Simulation summary

| Compound | Symmetry | System | Theory | Result | measured |
|---|---|---|---|---|---|
| Ni7Al2Ga2 | P-6m2, hexagonal | -3% biaxial strain in the (0001) plane, other dimensions held | PET-OMat-S (machine-learned potential) | energy relative to the unstrained cell 30.43 meV/atom; mean in-plane stress, positive in tension -14.17 GPa | - |
| cinnabar-type HgTe | - | - | PBE0@PBE | calculated smallest direct gap 1.877 eV | HgTe (F-43m): band gap = 0 eV (a semimetal, at an unstated temperature) |
| Li4PCl | R-3m | - | DFT (PBEsol) | formation energy -0.98 eV per atom | - |
| δ-WN | - | -2.25% biaxial strain in the (0001) plane | DFT (PBEsol) | density of states within about 0.2 eV of the Fermi level 0.494 states/eV per atom; mean Fermi velocity 7.438 10⁵ m/s; energy relative to the unstrained cell 21.55 meV/atom; mean in-plane stress, positive in tension -16.57 GPa | - |
| Hf2TiS6 | P-3m1 | +1.6% biaxial strain in the (0001) plane, other dimensions held | PBE+D3(BJ) | mean distance to the nearest neighbour 2.510 Å; shortest distance from Ti to its first shell of neighbours 2.463 Å; longest distance from Ti to its first shell of neighbours 2.463 Å | - |
| EuTe | Fm-3m, cubic | - | MACE-MPA-0 (machine-learned potential) | formation energy -1.71 eV per atom | formation enthalpy = -389.9 kJ/mol |
| HfZrN2 | P-3m1, trigonal | - | MACE-MPA-0 (machine-learned potential) | elastic constant C44 123.7 GPa; Poisson's ratio (Hill average) 0.254; longitudinal speed of sound in a polycrystal 6.588 km/s; transverse speed of sound in a polycrystal 3.783 km/s; elastic Debye temperature 546.9 K | - |
| Co6MnO8 | R-3m, rhombohedral | - | DFT (r2SCAN) | largest spin moment on one atom 2.940 μB | - |
| MoW2GeSi5 | Cm, monoclinic | - | DFT (PBEsol) | formation energy -0.42 eV per atom | - |
| PbCdF4 | P4/mmm | - | DFT (PBE) | elastic constant C13 55.53 GPa; elastic constant C33 140.3 GPa; elastic constant C44 8.47 GPa; Poisson's ratio (Hill average) 0.391; longitudinal speed of sound in a polycrystal 3.865 km/s; transverse speed of sound in a polycrystal 1.637 km/s | - |
| WReS4 | P-6m2, hexagonal | - | rev-vdW-DF2 | formation energy -0.67 eV per atom | - |
| Mg3CdF8 | Pm-3m, cubic | - | DFT (PBE) | static dielectric constant 12.9 | - |